{"formula": "Ba₂FeNbO₆ (barium iron niobate)", "sg": "Pmm2, no. 25", "xc": "DFT (PBE)", "volume [Å³ per atom]": 13.9}
{"formula": "NiCu3", "sg": "Pmm2", "xc": "PET-OMat-S (machine-learned potential)", "volume [Å³ per atom]": 11.5}
{"formula": "B₂NP", "sg": "P3m1, no. 156", "case": "at p = 3 GPa", "xc": "PBE+D3(BJ)", "volume [Å³ per atom]": 9.3}
{"formula": "Ge2SiC", "sg": "P-4m2", "xc": "GFN1-xTB (tight binding)", "volume [Å³ per atom]": 18.0}
{"formula": "L10 NiFe", "case": "initial space group Cmmm", "xc": "DFT-LDA", "volume [Å³ per atom]": 10.5, "measured": "volume 11.49 Å³/atom (diffraction)"}
{"formula": "Ru₂PtNi", "sg": "P3m1, no. 156", "case": "biaxially strained by -1.5% in the (0001) plane", "xc": "DFT (PBEsol)", "volume [Å³ per atom]": 12.9}
{"formula": "W₂MoReS₈", "sg": "Imm2, no. 44", "case": "ε_[100] = -3.6%, uniaxial", "xc": "PBE+D3(BJ)", "volume [Å³ per atom]": 16.9}
{"formula": "Ni₂AsBi", "sg": "P6̄m2, no. 187", "xc": "PET-MAD-S 1.6 (machine-learned potential)", "volume [Å³ per atom]": 16.7}
{"formula": "ordered Sb₀.₅As₁.₅Ga", "sg": "P3m1, no. 156", "xc": "DFT (PBEsol)", "volume [Å³ per atom]": 26.0}
{"formula": "CdPbSeTe", "sg": "P3m1", "xc": "DFT (PBE)", "volume [Å³ per atom]": 38.7}
{"formula": "rhombohedral boron carbide", "xc": "DFT-LDA", "volume [Å³ per atom]": 7.1}
{"formula": "PdCoSe₂", "sg": "R3̄m, no. 166", "case": "biaxially strained by +2.4% in the (0001) plane", "xc": "DFT (PBEsol)", "volume [Å³ per atom]": 18.2}
{"formula": "α-molybdenum ditelluride", "case": "at p = 1 GPa", "xc": "rev-vdW-DF2", "volume [Å³ per atom]": 24.7, "measured": "MoTe2 (P63/mmc) at ambient pressure: volume 24.96 Å³/atom (diffraction)"}
{"formula": "MgRuSb₂", "sg": "R3m, no. 160", "xc": "DFT (PBE)", "volume [Å³ per atom]": 25.3}
{"formula": "NbWSe3Te", "sg": "P3m1", "case": "+1.5% biaxial strain in the (0001) plane", "xc": "r2SCAN+rVV10", "volume [Å³ per atom]": 23.2}
{"formula": "FeMoAs₂", "sg": "Pmn2₁, no. 31", "case": "biaxially strained by -4.5% in the (100) plane", "xc": "DFT (PBE)", "volume [Å³ per atom]": 14.9}
{"formula": "TiCr₃Al₂C₂", "sg": "P3m1, no. 156", "xc": "DFT (PBEsol)", "volume [Å³ per atom]": 11.4}
{"formula": "Ti₃MoSi₄", "sg": "Pmmm, no. 47", "case": "biaxially strained by -0.75% in the (010) plane", "xc": "DFT (PBEsol)", "volume [Å³ per atom]": 14.0}
{"formula": "Ta₂WCo₉", "sg": "R3m, no. 160", "case": "ε_[0001] = -0.75%, uniaxial", "xc": "MACE-MPA-0 (machine-learned potential)", "volume [Å³ per atom]": 11.9}
{"formula": "GaAl₂B₂As₅", "sg": "Imm2, no. 44", "case": "ε_[100] = -3%, uniaxial", "xc": "MACE-MPA-0+D3(BJ) (machine-learned potential)", "volume [Å³ per atom]": 18.5}
{"formula": "Ba₂NiO₃F", "sg": "P4/nmm, no. 129", "xc": "PBE+U", "volume [Å³ per atom]": 15.9}
{"formula": "cubic cesium antimonide", "case": "ε_[110] = +2.4%, uniaxial", "xc": "DFT (PBEsol)", "volume [Å³ per atom]": 46.7}
{"formula": "TiNiSi₄", "sg": "R3̄m, no. 166", "xc": "PET-OMat-S (machine-learned potential)", "volume [Å³ per atom]": 14.8}
{"formula": "hcp Li", "sg": "P63/mmc", "xc": "MEAM (force field)", "volume [Å³ per atom]": 21.3, "measured": "volume 21.34 Å³/atom (78 K, diffraction)"}
{"formula": "Ca₂TaTiO₆", "sg": "Fm3̄m, no. 225", "xc": "DFT (PBE)", "volume [Å³ per atom]": 12.4}
{"formula": "In2Ga2SeTe3", "sg": "Fmm2", "xc": "DFT (PBE)", "volume [Å³ per atom]": 30.3}
{"formula": "IrPtCoAl₃", "sg": "P4mm, no. 99", "case": "ε_[100] = +0.8%, uniaxial", "xc": "DFT (PBEsol)", "volume [Å³ per atom]": 13.1}
{"formula": "Ba2PbSnO6", "sg": "Fm-3m", "xc": "WC", "volume [Å³ per atom]": 15.3}
{"formula": "c-boron nitride", "case": "biaxially strained by +2% in the (001) plane", "xc": "DFT (r2SCAN)", "volume [Å³ per atom]": 6.1, "measured": "unstrained BN (F-43m): volume 5.91 Å³/atom (diffraction)"}
{"formula": "Ge₃P₄", "sg": "Fd3̄m, no. 227", "xc": "SevenNet-0 (machine-learned potential)", "volume [Å³ per atom]": 19.5}
{"formula": "ordered Al₂S₁.₅Se₁.₅", "sg": "P2/m, no. 10", "case": "ε_[100] = -1.5%, uniaxial", "xc": "PBE+D3(BJ)", "volume [Å³ per atom]": 19.6}
{"formula": "ordered In₀.₅Ga₀.₅P₀.₅As₀.₅", "sg": "R3m, no. 160", "xc": "GFN1-xTB (tight binding)", "volume [Å³ per atom]": 24.4}